Calculated properties

NaTiS2 (R-3m)
functional: GGA-PBE
electronic DOS in a window of about ±0.2 eV centered on the Fermi energy: 0.664 states/eV per atom
mean Fermi speed: 2.906 10⁵ m/s

CaCuO2 (P4/mmm), +1% biaxial strain in the (100) plane
functional: GGA-PBE
electronic DOS in a window of about ±0.2 eV centered on the Fermi energy: 0.176 states/eV per atom
mean Fermi speed: 6.681 10⁵ m/s
energy relative to the unstrained structure: 1.634 meV per atom
half-trace of the in-plane stress tensor (compression negative): 2.035 GPa

TaMoN₂ (Pmm2)
functional: r²SCAN+SOC
electronic DOS in a window of about ±0.2 eV centered on the Fermi energy: 0.373 states/eV per atom
mean Fermi speed: 4.470 10⁵ m/s

rhombohedral germanium(II) telluride
functional: GGA-PBEsol
calculated electronic band gap: 0.4 eV
experimental value: optical gap = 0.5 eV

YAl₂Si₂ (P3̄m1)
functional: GGA-PBEsol
ρ × λ parallel to the c axis: 95.07 10⁻¹⁶ Ω m²

TaAg₃ (Pm3̄m)
functional: MACE-MPA-0 (machine-learned potential)
minimum optical phonon frequency ω_min at the Γ point (imaginary modes negative): 62.59 cm⁻¹

hexagonal trisodium antimonide (P6₃/mmc), -2% equibiaxial strain in (0001)
functional: GGA-PBEsol
remark: without LO-TO splitting
highest optical phonon frequency at Γ: 203 cm⁻¹

Zr3TiN4 (Cmmm)
functional: r²SCAN
formation energy: -1.9 eV per atom

TiNbB (P3m1)
functional: r²SCAN
elastic stiffness constant C13: 68.49 GPa
elastic stiffness constant C33: 230.1 GPa
elastic stiffness constant C44: 46.32 GPa
unscreened plasma energy averaged over polarisation directions: 3.420 eV
intraband plasma energy for polarisation parallel to the basal plane: 3.930 eV
directionally averaged resistivity–mean free path product: 13.90 10⁻¹⁶ Ω m²

magnesium metasilicate (MgSiO₃) (R3̄c)
functional: GGA-PBEsol
minimum optical phonon frequency ω_min at the Γ point (imaginary modes negative): 76.28 cm⁻¹
mean clamped-ion dielectric constant: 3.288
phonon thermal conductivity along the c-axis at 300 K: 3.696 W/(m·K)
polarization-averaged long-wavelength refractive index: 1.813
signed birefringence (n_ε − n_ω): 0.004
experimental value: MgSiO3 (Pbca): electronic permittivity = 2.76 (along a, 60 K, polarised infrared reflectance); MgSiO3 (enstatite): refractive index = 1.66 (at 589 nm, single listed value); MgSiO3 (enstatite, Pbca): thermal conductivity = 4.34 W/(m K) (293 K), size of the birefringence = 0.01 (at 589 nm)

rocksalt rubidium hydride (Fm3̄m)
functional: GGA-PBEsol
cell parameter a: 5.927 angstrom
density: 2.759 g/cc
average nearest-neighbor distance ⟨d_NN⟩: 2.964 angstrom
average distance from Rb to its 6 nearest neighbors: 2.964 angstrom
experimental value: a = 6.037 Å (rock salt, X-ray diffraction), density = 2.6 g/cm³ (cubic, 298 K)

NaCl-type stannous selenide
functional: DFT-LDA
remark: without LO-TO splitting
highest optical phonon frequency at Γ: 46 cm⁻¹

C15 TaV2 (Fd-3m), at 2 GPa
functional: r²SCAN
electronic DOS in a window of about ±0.2 eV centered on the Fermi energy: 1.289 states/eV per atom

half-Heusler HfPtGe (F4̄3m), +1% equibiaxial strain in (110)
functional: HSE06@PBE
calculated smallest direct gap: 1.743 eV

TiTaAl₂ (P4/mmm)
functional: MACE-MPA-0 (machine-learned potential)
formation energy: -0.3 eV per atom

NbRe₂ (P3̄m1)
functional: DFT-LDA
electronic DOS in a window of about ±0.2 eV centered on the Fermi energy: 0.813 states/eV per atom
unscreened plasma energy averaged over polarisation directions: 8.434 eV
intraband plasma energy for polarisation parallel to the basal plane: 8.462 eV
c-axis Drude plasma frequency: 8.377 eV
directionally averaged resistivity–mean free path product: 5.476 10⁻¹⁶ Ω m²
ab-plane ρ × λ: 5.424 10⁻¹⁶ Ω m²

Ti₃Ni₂ (P3̄m1)
functional: r²SCAN
remark: doubtful; without LO-TO splitting
highest optical phonon frequency at Γ: 264 cm⁻¹

rock-salt ZrC (Fm-3m)
functional: AM05
electronic DOS in a window of about ±0.2 eV centered on the Fermi energy: 0.154 states/eV per atom
mean Fermi speed: 5.583 10⁵ m/s
unscreened plasma energy averaged over polarisation directions: 3.183 eV
directionally averaged resistivity–mean free path product: 31.30 10⁻¹⁶ Ω m²

cubic tripotassium bismuthide, pressure: 1.5 GPa
functional: GGA-PBEsol
remark: without LO-TO splitting
highest optical phonon frequency at Γ: 124 cm⁻¹

InBP₂ (P4̄m2)
functional: rSCAN
remark: doubtful: the cell and its end members may not have kept one structure
formation energy referenced to the F4̄3m phases of InP and BP: 414.7 meV per atom

wurtzite cadmium monosulfide, +1% equibiaxial strain in (0001)
functional: PET-OMat-S (machine-learned potential)
directionally averaged lattice thermal conductivity κ_L at 300 K: 15.06 W/(m·K)
lattice thermal conductivity perpendicular to the c axis at 300 K: 14.80 W/(m·K)
phonon thermal conductivity along the c-axis at 300 K: 15.59 W/(m·K)
isotopically pure lattice thermal conductivity κ_pure at 300 K, averaged over x, y and z: 15.72 W/(m·K)
experimental value: unstrained CdS (P63mc): thermal conductivity = 16 W/(m K) (300 K), thermal conductivity = 20 W/(m K) (along c, 300 K); unstrained CdS (greenockite, P63mc): thermal conductivity = 14 W/(m K) (in the basal plane)

RuNbN2 (P-3m1)
functional: GGA-PBEsol
formation energy: -0.2 eV per atom

2H-SiGe
functional: GGA-PBEsol
remark: without LO-TO splitting
highest optical phonon frequency at Γ: 404 cm⁻¹
experimental value: Si0.5Ge0.5 (diamond-type random alloy, Fd-3m): highest zone-centre phonon = 490 cm⁻¹ (film, 300 K, Raman scattering)

rorisite (CaFCl), pressure: 4 GPa
functional: PET-OMAD-S+D3(BJ) (machine-learned potential)
mean atomic volume: 15 Å^3/atom
experimental value: CaFCl (P4/nmm) at ambient pressure: volume = 17.23 Å³/atom (diffraction)